Compound	Symmetry	Case	experiment	Functional	Remark	Result
AuAg14Bi	Amm2	neutral O interstitial, 32-atom cell, from the pure elements	-	HSE06 hybrid DFT	doubtful: it includes the strain energy of another functional's geometry	E_f 0.8 eV
tetragonal As1 Cs1 K2 O4	I-42m, No. 121	(1 0 0) face, 15.9 Å slab	-	DFT-LDA	-	E_vac − E_CBM 2.4 eV
rhombohedral ordered Sc0.5In0.25Ga0.25N	R3m, No. 160	Hg on the In site (HgIn), 1/4 substitution	-	BEEF-vdW	-	net μ_spin per cell 0.951 Bohr magnetons; largest local spin magnetic moment μ_spin 0.120 Bohr magnetons
hexagonal Ge2Bi2Te5	P-3m1	As substituting for Te (next to 3 Bi and 3 Ge), 1 in 20	-	LAK	-	calculated largest Eg near the Fermi energy 0.636 eV; calculated ε(lowest unoccupied) − ε(highest occupied) 0.000 eV
monoclinic Cu4 Fe1 S3 Se1	Cm, No. 8	-	-	r2SCAN meta-GGA	-	calculated bandgap 0.0 eV
monoclinic Bi1 In2 Sb1 Te6	Pm, No. 6	ultrathin sheet, layer count 1	-	r2SCAN+D3(BJ)	-	calculated bandgap 0.5 eV
tetragonal Al1 Co2 Ir1	P4/mmm, No. 123	-	-	r2SCAN meta-GGA	-	near-Fermi-level density of states (DOS, window half-width ≈ 0.2 eV) 1.114 states/eV per atom; average band velocity magnitude at EF 2.735 10⁵ m/s
tetragonal Co4 Cr1	I4/m, No. 87	(0 0 1) face, 6.9 Å slab	-	MEAM (force field)	-	surface energy per unit area 2.0 J m⁻²
LaCoIr	Imma	-	-	MACE-MPA-0 (machine-learned potential)	-	B0 131 GPa
trigonal Mo1 S2 Se2 Ti1	P3m1, No. 156	neutral vacant Ti site (VTi), pure-element reservoirs, 24-atom supercell	-	PET-MAD-S 1.6 (machine-learned potential)	doubtful: it includes the strain energy of another functional's geometry	E_f 4.9 eV
monoclinic ordered KTe0.5S1.5	P21/c, No. 14	Se on the Te site (SeTe), 1/4 substitution	-	GAM	-	ΔE_sub 0.6 eV
monoclinic Ac2 Cu2 O5	C2/m, No. 12	(1 1 0) face, 7.8 Å slab	-	MACE-MPA-0 (machine-learned potential)	-	surface energy per unit area 0.8 J m⁻²
orthorhombic S3 Sc2	Fddd, No. 70	Sb on the Sc site (SbSc) (site 1 of 2), 1/16 substitution	undoped S3 Sc2 (Fddd): band gap 2.8 eV	HSE06 hybrid DFT	-	calculated largest Eg near the Fermi energy 1.667 eV; calculated ε(lowest unoccupied) − ε(highest occupied) 1.667 eV
monoclinic Mo4 Ta2 Ti1 W2	C2/m, No. 12	-	-	DFT (PBEsol)	-	Debye temperature ΘD from the average sound velocity 377.0 K
rhombohedral ordered CdIn1.5Al0.5O4	R-3m, No. 166	Sn on the In site (SnIn), 1/6 substitution	-	HSE06 hybrid DFT	doubtful: it includes the strain energy of another functional's geometry	ΔE_sub 0.7 eV
tetragonal Ag1 Bi1 Sn1	I4mm, No. 107	(1 0 0) face, 8.4 Å slab	-	DFT-LDA	-	workfunction 4.5 eV
trigonal H6 Mn1 Na1 Rb2	P-3m1, No. 164	(11-20) face, 8.9 Å slab	-	r2SCAN meta-GGA	doubtful: two programs disagree under PBEsol	largest local spin magnetic moment μ_spin 1.726 Bohr magnetons
tetragonal Co1 P1 Rh1	P4/nmm, No. 129	-	-	DFT (PBEsol)	-	c33 498.5 GPa; c44 73.36 GPa; Poisson's ratio (Hill) 0.340; longitudinal sound speed in the polycrystalline material 6.475 km s⁻¹; speed of sound (shear waves, polycrystal) 3.191 km s⁻¹; Debye temperature ΘD from the average sound velocity 471.2 K
tetragonal Hf5 Ru4 Zn1	P4/mmm, No. 123	(1 0 1) face, 12.6 Å slab	-	HSEsol	doubtful: it includes the strain energy of another functional's geometry	surface energy per unit area 3.0 J m⁻²
hexagonal Ca1 S2 Y1	P63/mmc, No. 194	-	-	DFT (PBEsol)	-	c33 142.6 GPa; c44 52.04 GPa; Poisson's ratio (Hill) 0.248; longitudinal sound speed in the polycrystalline material 6.116 km s⁻¹; speed of sound (shear waves, polycrystal) 3.539 km s⁻¹; Debye temperature ΘD from the average sound velocity 422.0 K
tetragonal Ge1 In1 Mg2 Sr1	I4mm, No. 107	neutral Mg on the In site (MgIn), pure-element reservoirs, 25-atom supercell	-	r2SCAN meta-GGA	-	E_f 0.8 eV
tetragonal Cr5 Si2 Ti1	P-4m2, No. 115	-	-	r2SCAN meta-GGA	-	density 6.421 g/cc; avg. NN distance rNN 2.314 angstrom; unit-cell parameter a 4.554 angstrom; lattice parameter c 4.540 angstrom; average distance from Ti to its 14 nearest neighbors 2.653 angstrom; average distance from Cr to its 14 nearest neighbors 2.642 angstrom
wurtzite ZnSe	P63mc	W substituting for Zn, 1 in 18	undoped ZnSe (P63mc): band gap 2.87 eV (single crystal, 15 K, optical transmission)	r2SCAN meta-GGA	doubtful	calculated largest Eg near the Fermi energy 0.586 eV
tetragonal Ag1 In1 Zr2	I4/mmm, No. 139	-	-	r2SCAN meta-GGA	-	unit-cell parameter a 4.403 angstrom; lattice parameter c 8.616 angstrom